Simulation summary

Task: estimate the DFT-LDA result for In₃PAs₂ (I-4m2).
Answer: bulk modulus K 63 GPa

Task: estimate the DFT (PBEsol) result for HfTiB₄ (Pmmm).
Answer: bulk modulus K 261 GPa

Q: What does PET-MAD-S 1.6+D3(BJ) (machine-learned potential) give for Ag₂CdGeSeS₃ (Cm)?
A: The bulk modulus K is 50 GPa.

Task: estimate the DFT (PBEsol) result for HfAu₅Al (P4/mmm).
Answer: bulk modulus K 149 GPa

Q: What does PET-OMat-S+D3(BJ) (machine-learned potential) give for Cs₂K₂Mg₄SbAs₃ (I4mm)?
A: The bulk modulus K is 24 GPa.

Q: What does PET-OMAD-S (machine-learned potential) give for HfTaC₂ (Pmmn)?
A: The bulk modulus K is 269 GPa.

Task: estimate the DFT (PBEsol) result for Al₃As₂P (P3m1).
Answer: bulk modulus K 77 GPa

Q: What does HSE12 give for YAlCO (R-3m)?
A: The bulk modulus K is 169 GPa.

Task: estimate the EAM (force field) result for Ti₈Mo₂CuNi (I4/mmm).
Answer: bulk modulus K 130 GPa

Task: estimate the DFT (PBEsol) result for KAlSiO₄ (I-4).
Answer: bulk modulus K 55 GPa
When KAlSiO4 (P63) is measured, the bulk modulus is 58.6 GPa (powder, synchrotron X-ray diffraction to 6.1 GPa at room temperature).

Task: estimate the DFT (PBEsol) result for KZnSb (F-43m).
Answer: bulk modulus K 35 GPa

Q: What does DFT (PBEsol) give for CaLa₂Zn (P4/mmm)?
A: The bulk modulus K is 27 GPa.

Q: What does PET-MAD-S 1.6 (machine-learned potential) give for LuZrZnCd (I4/mmm)?
A: The bulk modulus K is 77 GPa.

Q: What does PET-OMat-S (machine-learned potential) give for NaLiBe₂As₂ (P-3m1)?
A: The bulk modulus K is 45 GPa.

Task: estimate the SevenNet-l3i5 (machine-learned potential) result for KIrTe₂ (P-3m1).
Answer: bulk modulus K 43 GPa

Q: What does Stillinger-Weber (force field) give for Cd₂Zn₂SeTe₃ (R3m)?
A: The bulk modulus K is 50 GPa.

Q: What does DFT (PBEsol) give for HfZn₂Sb (I-4m2)?
A: The bulk modulus K is 107 GPa.

Q: What does MACE-MPA-0 (machine-learned potential) give for Au₂Cu₂InSn (I4mm)?
A: The bulk modulus K is 80 GPa.

Q: What does DFT (PBEsol) give for Ba4As2ClBr (P2/m)?
A: The bulk modulus K is 28 GPa.

Q: What does r2SCAN meta-GGA give for InSiP (R3m)?
A: The bulk modulus K is 74 GPa.

Task: estimate the HSE06 hybrid DFT result for ScHf₂N₃ (P-3m1).
Answer: bulk modulus K 260 GPa

Task: estimate the PET-OMAD-S (machine-learned potential) result for YInAl₂N₄ (I-4).
Answer: bulk modulus K 153 GPa

Task: estimate the DFT (PBEsol) result for Ge₃SeTe₂ (P3m1).
Answer: bulk modulus K 46 GPa

Task: estimate the PET-MAD-S 1.6 (machine-learned potential) result for Rb₂Cs₂Zn₄As₃P (Cm).
Answer: bulk modulus K 35 GPa